DFT results

Compound & Space group & System & experiment & Functional & Average volume per atom [Å³/atom] \\
\hline
Pb$_{2}$InNbO$_{6}$ (lead indium niobate) & Amm2, orthorhombic & - & - & AM05 & 14.5 \\
VHI & P6$_{3}$/mmc, hexagonal & - & - & SevenNet-0 (machine-learned potential) & 23.2 \\
HfSSe & P3m1 & - & - & PET-MAD-S 1.6+D3(BJ) (machine-learned potential) & 23.6 \\
ordered SnS$_{0.5}$Se$_{0.25}$Te$_{0.25}$ & C2/m, monoclinic & -0.5% biaxial strain in the (100) plane & - & PET-OMat-S (machine-learned potential) & 27.4 \\
sodium strontium indium phosphide (NaSrIn$_{3}$P$_{4}$) & P-43m, cubic & +3% biaxial strain in the (001) plane & - & PBE & 29.2 \\
ordered Hg$_{0.5}$Zn$_{0.5}$S & P3m1, trigonal & at 2 GPa & - & Stillinger-Weber (force field) & 21.8 \\
ordered W$_{0.5}$Mo$_{0.5}$Se$_{2}$ & P-6m2, hexagonal & - & - & r2SCAN+D3(BJ)-ATM & 20.8 \\
InGa3Al2P2As4 & P1 & P1 order with 50% unlike pairs & - & PBEsol & 22.7 \\
corundum-type Ti2O3 & R-3c & +0.5% uniaxial strain along [11-20] & unstrained Ti2O3 (R-3c): volume = 10.44 Å³/atom (diffraction) & PET-OMat-S (machine-learned potential) & 10.6 \\
CrVSe$_{2}$Te$_{2}$ & P-6m2, hexagonal & -3% biaxial strain in the (0001) plane & - & rev-vdW-DF2 & 20.9 \\
SiO2 & Fddd & -0.5% biaxial strain in the (001) plane & unstrained SiO2 (P3121): volume = 12.58 Å³/atom (diffraction) & non-SCC DFTB (tight binding) & 13.0 \\
hexagonal titanium diboride & - & - & volume = 8.59 Å³/atom (diffraction) & r²SCAN & 8.5 \\
intermetallic Mg$_{2}$PdZn & P4/mmm, tetragonal & - & - & PBE & 17.0 \\
ZnGeO$_{2}$ & P4/nmm, tetragonal & - & - & rev-vdW-DF2 & 13.6 \\
ordered Sn$_{0.5}$Ge$_{2}$Si$_{0.5}$N$_{4}$ & C2/m, monoclinic & - & - & PBE & 10.5 \\
cubic calcium zirconate & - & - & volume = 12.99 Å³/atom (diffraction) & PBE & 14.1 \\